DFT results

Calculations on an isolated sheet of SbTe2 (in the CoTe2 lattice) with PET-OMat-S (machine-learned potential) (remark: without LO-TO splitting) yield a highest zone-center phonon of 155 cm-1. Calculations on zinc-blende InP (under biaxial strain of -0.5% in the (001) plane) with GFN1-xTB (tight binding) (remark: without LO-TO splitting) yield a highest zone-center phonon of 336 cm-1. Experiment gives unstrained InP (zincblende, F-43m) a highest zone-centre phonon of 308.2 cm⁻¹ (4.2 K, quoted from earlier work). Calculations on trigonal Te [#152] (under biaxial strain of +1.5% in the (0001) plane) with PBEsol+D3 (remark: without LO-TO splitting) yield a highest zone-center phonon of 122 cm-1. In experiments on unstrained Te (P3121), the highest zone-centre phonon is 141.2 cm⁻¹ (powder, Raman). With PBE, we obtain for InGa3AlSb5 [Imm2] (remark: without LO-TO splitting) a highest zone-center phonon of 310 cm-1. Calculations on NaBiTi2O6 [P4mm] with MACE-MPA-0 (machine-learned potential) (remark: doubtful: it relaxed to a cell whose proportions differ from the given one's by over 8%; without LO-TO splitting) yield a highest zone-center phonon of 785 cm-1. With MACE-MPA-0 (machine-learned potential), we obtain for Sr2HfPbO6 [#123] (remark: without LO-TO splitting) a highest zone-center phonon of 714 cm-1. With SevenNet-l3i5 (machine-learned potential), we obtain for ordered Ta0.5Nb0.5 [#65] (remark: without LO-TO splitting) a highest zone-center phonon of 185 cm-1. Calculations on Fe2CoPd [#160] with PET-OMat-S (machine-learned potential) (remark: without LO-TO splitting) yield a highest zone-center phonon of 270 cm-1. With PET-OMat-S (machine-learned potential), we obtain for zinc-blende AlP [F-43m] (remark: without LO-TO splitting) a highest zone-center phonon of 428 cm-1. In the lab, AlP (F-43m) shows a zone-centre TO phonon of 439.4 cm⁻¹ (zincblende, single crystal). Calculations on TaIrCo2 [#123] with PBEsol (remark: without LO-TO splitting) yield a highest zone-center phonon of 245 cm-1. With PBE, we obtain for wurtzite InN [P63mc] (remark: without LO-TO splitting) a highest zone-center phonon of 539 cm-1. Experimentally, InN (F-43m) has a highest zone-centre phonon of 457 cm⁻¹ (film, Raman scattering). With PET-MAD-S 1.6 (machine-learned potential), we obtain for CuGaSeTe [#24] (under biaxial strain of +3% in the (001) plane) (remark: without LO-TO splitting) a highest zone-center phonon of 214 cm-1.